Crystal & Space group & Case & Functional & Remark & Result & measured \\
\hline
hexagonal magnesium tungsten nitride (MgWN$_{2}$) & P6$_{3}$/mmc & - & hybrid DFT (HSE06) & without LO-TO splitting & highest phonon wavenumber at q = 0 (without LO–TO splitting) 828 cm^-1 & - \\
orthorhombic AgCNTe & Pnnm & - & hybrid DFT (HSE06) & - & volume 27.7 Å3/atom & - \\
monoclinic cadmium strontium oxide (CdSr$_{2}$O$_{3}$) & C2/m & - & PBEsol+D3(BJ) & doubtful: it includes the strain energy of another functional's geometry & ΔE relative to the Immm configuration 4.813 meV/atom & - \\
monoclinic manganese ruthenium chloride (MnRuCl$_{6}$) & C2/m & - & DFT (LDA) & - & mean density of states in a window of roughly ±0.2 eV centred on E$_{F}$ 0.750 states/eV per atom; spin polarization near E$_{F}$ -18.27 %; maximum spin magnetic moment on a single atom 4.234 μB & - \\
monoclinic barium silver iridium fluoride (BaAg$_{2}$IrF$_{8}$) & P2/m & (100)-plane biaxial strain: +4.5% & hybrid DFT (HSE06) & - & net spin moment 0.08 μB per atom & - \\
tetragonal titanium germanide (TiGe$_{2}$) & I4/mmm & - & DFT (LDA) & - & mean density of states in a window of roughly ±0.2 eV centred on E$_{F}$ 0.895 states/eV per atom; Fermi-surface average of v$_{F}$ 4.316 10⁵ m/s & - \\
tetragonal titanium platinum phosphide (TiPt$_{5}$P) & P4/mmm & - & DFT-PBEsol & - & formation enthalpy -0.71 eV per atom & - \\
rhombohedral intermetallic Co$_{2}$Al$_{5}$ & R$\bar{3}$m & antiferromagnetic order between adjacent (11$\bar{2}$0) planes & DFT-PBEsol & - & volume 13.7 Å3/atom & Co2Al5 (P63/mmc): volume 13.67 Å³/atom (diffraction) \\